DFT results

LiCd [Fd-3m], on the lattice of LiAl
functional: DFT (PBE)
electronic density of states near the Fermi level (within about 0.2 eV): 0.297 states/eV per atom
⟨vF⟩: 11.01 10⁵ m/s

face-centered cubic aluminum, (110)-plane biaxial strain: -1%
functional: PBE+D3(BJ)
electronic density of states near the Fermi level (within about 0.2 eV): 0.392 states/eV per atom
⟨vF⟩: 14.34 10⁵ m/s
isotropically averaged Drude plasma energy: 12.42 eV
direction-averaged ρλ: 5.029 10⁻¹⁶ Ω m²
experimental value: unstrained Al (Fm-3m): plasma energy 14.76 eV (Drude parameter), product of resistivity and mean free path 7.6 10⁻¹⁶ Ω m² (single crystal, by Fuchs' model, residual resistivity against thickness)

VNbCN [P3m1]
functional: DFT (PBE)
electronic density of states near the Fermi level (within about 0.2 eV): 0.530 states/eV per atom
⟨vF⟩: 3.526 10⁵ m/s

C15 Laves phase TaV2, (001)-plane biaxial strain: +1%
functional: DFT (PBE)
electronic density of states near the Fermi level (within about 0.2 eV): 1.282 states/eV per atom

body-centered tetragonal indium, pressure: 1 GPa
functional: WC
electronic density of states near the Fermi level (within about 0.2 eV): 0.444 states/eV per atom
⟨vF⟩: 15.31 10⁵ m/s
isotropically averaged Drude plasma energy: 10.79 eV
unscreened plasma energy in the basal plane: 10.96 eV
c-axis Drude plasma frequency: 10.44 eV
direction-averaged ρλ: 6.937 10⁻¹⁶ Ω m²
experimental value: In (I4/mmm) at ambient pressure: plasma energy 10.9 eV (unrestricted Drude plus two-Lorentz fit)

B2 AuZn [Pm-3m], +0.5% axial strain in the [111] direction
functional: WC
electronic density of states near the Fermi level (within about 0.2 eV): 0.233 states/eV per atom
⟨vF⟩: 15.22 10⁵ m/s
isotropically averaged Drude plasma energy: 9.502 eV
unscreened plasma energy in the basal plane: 9.488 eV
c-axis Drude plasma frequency: 9.531 eV
direction-averaged ρλ: 8.102 10⁻¹⁶ Ω m²

YRu2P2 [I4/mmm], on the lattice of YRu2Ge2
functional: DFT (PBEsol)
electronic density of states near the Fermi level (within about 0.2 eV): 0.402 states/eV per atom

B1 scandium monosulfide, +0.75% axial strain in the [110] direction
functional: DFT (PBEsol)
electronic density of states near the Fermi level (within about 0.2 eV): 0.507 states/eV per atom
⟨vF⟩: 7.495 10⁵ m/s
isotropically averaged Drude plasma energy: 6.755 eV
direction-averaged ρλ: 8.556 10⁻¹⁶ Ω m²
strain energy Es: 0.389 meV atom⁻¹
uniaxial stress σ (positive in tension): 0.923 GPa

Hf2TiC3 [P-3m1], lattice fixed to that of Ta2TiC3
functional: DFT (PBEsol)
electronic density of states near the Fermi level (within about 0.2 eV): 0.141 states/eV per atom
isotropically averaged Drude plasma energy: 3.585 eV
unscreened plasma energy in the basal plane: 3.518 eV
c-axis Drude plasma frequency: 3.715 eV
direction-averaged ρλ: 26.27 10⁻¹⁶ Ω m²
product of resistivity and electron mean free path in the ab plane: 27.76 10⁻¹⁶ Ω m²

YAs (yttrium arsenide) [Fm-3m], lattice fixed to that of YSb
functional: DFT (PBE)
electronic density of states near the Fermi level (within about 0.2 eV): 0.085 states/eV per atom

TiGeSb [P4/nmm]
functional: PBE+SOC
electronic density of states near the Fermi level (within about 0.2 eV): 0.434 states/eV per atom

B2 TiRu, +1% biaxial strain in (001), no Poisson relaxation
functional: DFT (PBE)
electronic density of states near the Fermi level (within about 0.2 eV): 0.269 states/eV per atom
⟨vF⟩: 6.252 10⁵ m/s
strain energy Es: 4.665 meV atom⁻¹
half-trace of the in-plane stress tensor (compression negative): 5.022 GPa

AuGa2 [Fm-3m]
functional: DFT (LDA)
electronic density of states near the Fermi level (within about 0.2 eV): 0.302 states/eV per atom
⟨vF⟩: 11.60 10⁵ m/s

rock-salt niobium carbide
functional: DFT (LDA)
electronic density of states near the Fermi level (within about 0.2 eV): 0.353 states/eV per atom
⟨vF⟩: 8.248 10⁵ m/s

delta-tungsten carbide, +2.25% biaxial strain in (10-10), no Poisson relaxation
functional: DFT (PBEsol)
electronic density of states near the Fermi level (within about 0.2 eV): 0.140 states/eV per atom
isotropically averaged Drude plasma energy: 3.037 eV
direction-averaged ρλ: 29.04 10⁻¹⁶ Ω m²
strain energy Es: 31.91 meV atom⁻¹
half-trace of the in-plane stress tensor (compression negative): 21.14 GPa

O3-NaTiO2
functional: LAK
electronic density of states near the Fermi level (within about 0.2 eV): 0.506 states/eV per atom
⟨vF⟩: 3.070 10⁵ m/s

B32 lithium aluminide, (001)-plane biaxial strain: +1%
functional: DFT (PBEsol)
electronic density of states near the Fermi level (within about 0.2 eV): 0.178 states/eV per atom
⟨vF⟩: 5.651 10⁵ m/s
isotropically averaged Drude plasma energy: 3.039 eV
unscreened plasma energy in the basal plane: 3.191 eV
c-axis Drude plasma frequency: 2.711 eV
direction-averaged ρλ: 32.23 10⁻¹⁶ Ω m²

Ti2CO [R-3m]
functional: AM05
electronic density of states near the Fermi level (within about 0.2 eV): 0.415 states/eV per atom
⟨vF⟩: 4.841 10⁵ m/s

Hf2Si (dihafnium silicide) [I4/mcm], lattice fixed to that of Hf2Ga
functional: rSCAN
electronic density of states near the Fermi level (within about 0.2 eV): 0.368 states/eV per atom

TiAgCuAl [P4mm]
functional: DFT (PBEsol)
electronic density of states near the Fermi level (within about 0.2 eV): 0.720 states/eV per atom
⟨vF⟩: 3.740 10⁵ m/s
G_Hill: 52.65 GPa
isotropic Young's modulus in the Voigt–Reuss–Hill (VRH) scheme: 139.2 GPa
C11: 187.2 GPa
C12: 88.19 GPa

L10 PtZn, pressure: 5 GPa
functional: optB88-vdW
electronic density of states near the Fermi level (within about 0.2 eV): 0.223 states/eV per atom
⟨vF⟩: 11.24 10⁵ m/s

NiB (nickel monoboride) [Cmcm]
functional: DFT (PBEsol)
electronic density of states near the Fermi level (within about 0.2 eV): 0.283 states/eV per atom
⟨vF⟩: 4.780 10⁵ m/s
isotropically averaged Drude plasma energy: 4.906 eV
direction-averaged ρλ: 11.07 10⁻¹⁶ Ω m²

MoSiAs [P4/nmm]
functional: DFT (r2SCAN)
electronic density of states near the Fermi level (within about 0.2 eV): 0.538 states/eV per atom
isotropically averaged Drude plasma energy: 4.154 eV
unscreened plasma energy in the basal plane: 4.345 eV
c-axis Drude plasma frequency: 3.744 eV
direction-averaged ρλ: 12.70 10⁻¹⁶ Ω m²
product of resistivity and electron mean free path in the ab plane: 11.79 10⁻¹⁶ Ω m²

Ti (titanium) [P6/mmm], (0001)-plane biaxial strain: -1%
functional: DFT (PBE)
electronic density of states near the Fermi level (within about 0.2 eV): 0.958 states/eV per atom
⟨vF⟩: 2.482 10⁵ m/s

Zr2Ni [I4/mcm]
functional: DFT (r2SCAN)
electronic density of states near the Fermi level (within about 0.2 eV): 0.931 states/eV per atom
isotropically averaged Drude plasma energy: 3.073 eV
unscreened plasma energy in the basal plane: 3.285 eV
c-axis Drude plasma frequency: 2.599 eV
direction-averaged ρλ: 14.46 10⁻¹⁶ Ω m²
product of resistivity and electron mean free path in the ab plane: 13.33 10⁻¹⁶ Ω m²

rutile-type iridium oxide, (001)-plane biaxial strain: +1.2%
functional: BLYP
electronic density of states near the Fermi level (within about 0.2 eV): 0.577 states/eV per atom
strain energy Es: 3.738 meV atom⁻¹
half-trace of the in-plane stress tensor (compression negative): 4.645 GPa

CuAuSn [I4/mmm]
functional: r2SCAN+rVV10
electronic density of states near the Fermi level (within about 0.2 eV): 0.278 states/eV per atom

TiTa2C3 [P-3m1], lattice fixed to that of ZrTa2C3
functional: rev-vdW-DF2
electronic density of states near the Fermi level (within about 0.2 eV): 0.333 states/eV per atom

Nb2MoRu [P4/mmm]
functional: DFT (r2SCAN)
electronic density of states near the Fermi level (within about 0.2 eV): 0.405 states/eV per atom
⟨vF⟩: 4.287 10⁵ m/s
G_Hill: 98.62 GPa
isotropic Young's modulus in the Voigt–Reuss–Hill (VRH) scheme: 260.0 GPa
C11: 425.5 GPa
C12: 153.3 GPa

CaCu2Si2 [I4/mmm]
functional: DFT (PBE)
electronic density of states near the Fermi level (within about 0.2 eV): 0.305 states/eV per atom

Ti2AlC MAX phase [P63/mmc]
functional: DFT (r2SCAN)
electronic density of states near the Fermi level (within about 0.2 eV): 0.333 states/eV per atom

Ba (barium) [Fm-3m]
functional: WC
electronic density of states near the Fermi level (within about 0.2 eV): 1.278 states/eV per atom
⟨vF⟩: 4.844 10⁵ m/s